Compound	Symmetry	Theory	Result	measured
rhombohedral Sb	R3̄m	HSE06+D3	orientation-averaged shear modulus G 39.2 GPa; E_iso 93.5 GPa; orientation-averaged Poisson's ratio 0.192; elastic constant C11 121 GPa; elastic constant C12 25.7 GPa; elastic constant C13 29.9 GPa	shear modulus 19.6 GPa (291 K), Young's modulus 77.9 GPa (as-cast), Poisson's ratio 0.33 (rhombohedral, polycrystal, derived from measured elastic moduli), C11 101 GPa (trigonal, single crystal, 298 K), C12 30.9 GPa (single crystal, 298 K), C13 26.4 GPa (single crystal, 298 K)
orthorhombic GeS	-	PET-OMat (a learned potential that was trained on PBE), at its own relaxed structure and not DFT's	cell volume per atom 22 Å^3/atom	volume 20.54 Å³/atom (diffraction)